First-principles data

Task: estimate the GGA-PBEsol result for hcp Sc.
Answer: density of states within about 0.2 eV of the Fermi level 1.940 states/eV per atom, shear modulus (Hill average) 34.51 GPa, Young's modulus (Hill average) 86.21 GPa, elastic constant C11 106.9 GPa, elastic constant C12 38.78 GPa and elastic constant C13 29.61 GPa
Experiment gives it a shear modulus of 29.1 GPa (hexagonal), a Young's modulus of 75.2 GPa (α, hcp, 300 K), a C11 of 98.1 GPa (α, close-packed hexagonal, single crystal, 300 K), a C12 of 44.8 GPa (single crystal, 300 K) and a C13 of 29.4 GPa (295 K, measured values compiled by Hearmon).

Task: estimate the GGA-PBEsol result for wurtzite CdS (P6₃mc).
Answer: lowest optical phonon at the zone centre (negative if imaginary) 41.81 cm⁻¹, mean lattice thermal conductivity at 300 K 14.53 W/(m K), lattice thermal conductivity along the c axis at 300 K 14.91 W/(m K) and mean lattice thermal conductivity at 300 K with a single isotope of each element 15.32 W/(m K)
In experiments on it, the thermal conductivity is 0.2 W/(cm K) (300 K) and the thermal conductivity is 20 W/(m K) (along c, 300 K).

Q: What does r2SCAN meta-GGA give for CoAgAl₃ (P3m1) (in the CoCuAl₃ lattice)?
A: The resistivity times mean free path, ρλ (along c) is 25.09 10⁻¹⁶ Ω m².

Q: What does DFT-LDA give for Au2Bi (Fd-3m)?
A: The volume is 20.6 Å³ per atom.
Measurements on Au2Bi (Fd-3m) find a volume of 20.87 Å³/atom (diffraction).

Q: What does r2SCAN meta-GGA give for zinc-blende InSb (F-43m)?
A: The volume is 35.3 Å³ per atom.
Measurements on it find a volume of 33.85 Å³/atom (diffraction).

Task: estimate the CHGNet 0.3.0 (machine-learned potential) result for beta-CoAl.
Answer: volume 11.6 Å³ per atom

Q: What does DFT-LDA give for α-CaF₂ (at 5 GPa)?
A: The mean electron mass is 0.55 electron masses.

Task: estimate the GGA-PBEsol result for 6H-SiC.
Answer: volume 10.3 Å³ per atom
Experimentally, it has a volume of 10.36 Å³/atom (6-layer polytype, diffraction).